Computed values

Ca2InNb3O10 (P21/m) by r²SCAN => theoretical density 4.67 g/cc, energy relative to competing phases 57 meV per atom, crystal binding energy relative to isolated atoms 6.29 eV atom⁻¹
Zn3Tl2S4(001) slab (Ibam) by r²SCAN => E_vac − E_VBM 4.49 eV
Zr19N20 (P2_1/m) by r²SCAN => enthalpy of formation -1.91 eV atom⁻¹
SnBe7Cu16Ge8Te32 (P-4) by HSEsol => calculated band gap Eg 0.00 eV
WSeS (P6_3mc) by HSE06+D3 => calculated band gap Eg 1.19 eV; vs measured: WSeS (P3m1): optical gap = 1.9 eV (film, 1 layer, 0 K, photoluminescence)
CsTiTa2S6 (P-62m) by r²SCAN => theoretical density 4.63 g/cc, energy relative to competing phases 48 meV per atom, crystal binding energy relative to isolated atoms 5.33 eV atom⁻¹, electronic DOS g(EF) 0.41 per eV per atom
Au5Ag3Pt4 (P-62m) by GGA-PBEsol => bulk modulus B0 193 GPa
MnW6ReSe16 (Amm2) by r2SCAN+rVV10 (remark: the magnetic order is undecided) => net magnetic moment μ 0.08 Bohr magnetons per atom
Sn8PdZn15O32 (Cmm2) by r2SCANh (remark: the magnetic order is undecided) => largest local moment 1.22 μB, net magnetization 0.04 T
Zr24Na11N36(001) slab (Pmmm) by r²SCAN => surface energy 0.90 J m-2
KNa2Cu2AgP2 (C2/m) by DD-r2SCANH with spin-orbit coupling => minimum direct energy gap less the fundamental gap with the dielectric-dependent hybrid DD-r²SCANH 0.05 eV
Sn3Sc2Br12 (P2_1/m), substitutional indium on the tin site by derived from HSE06, and from the study of a defect (r2SCAN+rVV10, against HSE06's band edges) => energy separation between the dopant's acceptor level and the closer band edge 1.67 eV